{"formula": "Hg2SO4", "sg": "P2/c, #13", "case": "under biaxial strain of -3% in the (001) plane", "xc": "vdW-DF2", "volume [Å³ per atom]": 17.7, "experimental value": "unstrained Hg2SO4 (P2/c): volume 16.61 Å³/atom (diffraction)"}
{"formula": "AlGaIn5N7", "sg": "R3m, #160", "xc": "PBE", "volume [Å³ per atom]": 14.7}
{"formula": "SiO2", "sg": "P6222", "case": "-0.75% uniaxial strain along [0001]", "xc": "non-SCC DFTB (tight binding)", "volume [Å³ per atom]": 13.0, "experimental value": "unstrained SiO2 (P6222): volume 13.23 Å³/atom (diffraction)"}
{"formula": "Ba4Zr3SnO12", "sg": "P4/mmm", "case": "-2% biaxial strain in the (001) plane", "xc": "PBEsol", "volume [Å³ per atom]": 14.0}